DFT results

compound & space group & case & theory & result & experiment \\
\hline
RbVBr₃ & P6₃/mmc & +0.75% uniaxial strain along [1-100] & r2SCAN meta-GGA & average volume per atom 31.2 Å^3/atom & unstrained RbVBr3 (P63/mmc): volume = 29.85 Å³/atom (diffraction) \\
Mo2RhCo & P4/mmm & - & MACE-MPA-0 (machine-learned potential) & bulk modulus B 261 GPa & - \\